Calculated properties

According to PBEsol, at 300 K with vibrations, Tb2HgTl3 (Cmmm, #65) has a finite-temperature volume V at 300 K (DFT-PBEsol, vibrations included) of 25.75 Å³/atom. According to PBEsol, at 300 K with vibrations, YRu2P2 (I4/mmm) has a finite-temperature volume V at 300 K (DFT-PBEsol, vibrations included) of 15.39 Å³/atom. At the PBEsol, at 300 K with vibrations level, Ca3Pd2Zn4Ga5 (Immm, #71) shows a finite-temperature volume V at 300 K (DFT-PBEsol, vibrations included) of 18.14 Å³/atom. At the PBEsol, at 300 K with vibrations level, NbB2 (R-3m, #166) shows a finite-temperature volume V at 300 K (DFT-PBEsol, vibrations included) of 9.61 Å³/atom. According to PBEsol, at 300 K with vibrations, CsLa2CuTeS3 (Cmcm, #63) has a finite-temperature volume V at 300 K (DFT-PBEsol, vibrations included) of 29.09 Å³/atom. At the PBEsol, at 300 K with vibrations level, L12 TiPt3 (Pm-3m, #221) shows a finite-temperature volume V at 300 K (DFT-PBEsol, vibrations included) of 14.95 Å³/atom. In experiments on TiPt3 (Pm-3m), the volume is 14.80 Å³/atom (diffraction).